At the hybrid DFT (HSE06) level, orthorhombic BaPr2NiO5 (Immm) (remark: 4f levels left out) shows a calculated least direct gap of 3.60 eV.
At the hybrid DFT (HSE06) level, rhombohedral Sn3As2Te2S4 (R-3m) shows a calculated least direct gap of 0.23 eV.
At the hybrid DFT (HSE06) level, hexagonal Ga(IO3)3 (gallium(III) iodate) (P63) shows a calculated least direct gap of 4.93 eV. Experimentally, Ga(IO3)3 (P63) has a band gap of 3.94 eV (powder, optical measurement).
At the hybrid DFT (HSE06) level, triclinic GaSiO3 (P1) shows a calculated least direct gap of 4.64 eV.
At the hybrid DFT (HSE06) level, triclinic Ca5Ge3O11 (P-1) shows a calculated least direct gap of 5.23 eV.
At the hybrid DFT (HSE06) level, monoclinic UC5O6N2H2 (C2/c) shows a calculated least direct gap of 3.61 eV.
According to hybrid DFT (HSE06), tetragonal KMgAs (P4/nmm) has a calculated least direct gap of 2.06 eV.
According to hybrid DFT (HSE06), monoclinic Al2GeI8 (C2/m) has a calculated least direct gap of 3.55 eV.
At the hybrid DFT (HSE06) level, CuHg2AlTe4 (Pmn21) shows a calculated least direct gap of 0.95 eV and a calculated band gap with spin-orbit coupling of 0.71 eV.
According to hybrid DFT (HSE06), Ga5As3Te3 (Cm) has a calculated least direct gap of 0.94 eV.
At the hybrid DFT (HSE06) level, trigonal LiScTe2 (P-3m1) shows a calculated least direct gap of 2.06 eV and a calculated band gap with spin-orbit coupling of 0.86 eV.
According to hybrid DFT (HSE06), rhombohedral CdIn4As4Se (R3m) has a calculated least direct gap of 0.37 eV and a calculated band gap with spin-orbit coupling of 0.24 eV.
According to hybrid DFT (HSE06), rhombohedral TlGe3SbTe5 (R3m) has a calculated least direct gap of 0.74 eV and a calculated band gap with spin-orbit coupling of 0.27 eV.
According to hybrid DFT (HSE06), orthorhombic SrTeO4 (strontium tellurate) (Pbcn) has a calculated least direct gap of 4.43 eV and a calculated band gap with spin-orbit coupling of 4.41 eV.
At the hybrid DFT (HSE06) level, CuCrAs2S6 (P-31c) shows a calculated least direct gap of 1.67 eV.
According to hybrid DFT (HSE06), bixbyite indium sesquioxide (Ia-3) has a calculated least direct gap of 2.60 eV. When it is measured, the band gap is 2.8 eV (cubic, direct).
At the hybrid DFT (HSE06) level, β-silver(I) molybdate shows a calculated least direct gap of 3.59 eV. In the lab, it shows an optical gap of 3.38 eV (the highest of five samples, the lowest being 3.30 eV, at an unstated temperature, by diffuse reflectance, on a powder).
At the hybrid DFT (HSE06) level, LN-type zinc tin trioxide shows a calculated least direct gap of 3.20 eV, a density of 6.87 g/cm³ and an energy above competing phases of 42 meV/atom. Measurements on it find a band gap of 3.4 eV.
At the hybrid DFT (HSE06) level, B-type Sc2O3 (C2/m) shows a calculated least direct gap of 5.52 eV. Experiment gives Sc2O3 (Ia-3) a band gap of 5.9 eV (single crystal).
At the HSEsol level, Sc4Ti3O12 (P-1) shows a calculated least direct gap of 4.61 eV, a density of 4.32 g/cm³ and an energy above competing phases of 13 meV/atom.
According to hybrid DFT (HSE06), cubic NaLaOsH6 (F-43m) has a calculated least direct gap of 3.94 eV.
According to r2SCANh, hexagonal BaSn3O4 (P-62c) has a calculated least direct gap of 2.71 eV, a calculated band gap with spin-orbit coupling of 2.70 eV, a density of 5.96 g/cm³ and an energy above competing phases of 49 meV/atom.
According to hybrid DFT (HSE06), K2GeSe3 (P-1) has a calculated least direct gap of 2.77 eV.
According to hybrid DFT (HSE06), InAl2P3 (Cc) has a calculated least direct gap of 2.49 eV and a calculated band gap with spin-orbit coupling of 2.28 eV.